As measured, unstrained CdSiO3 (P21/c) has a band gap of 5.1 eV (powder, 10 K, synchrotron UV-VUV luminescence excitation edge). Calculations on monoclinic cadmium metasilicate (P21/c) (+2% uniaxial strain parallel to [010]) with mTASK yield a calculated band gap Eg of 4.84 eV.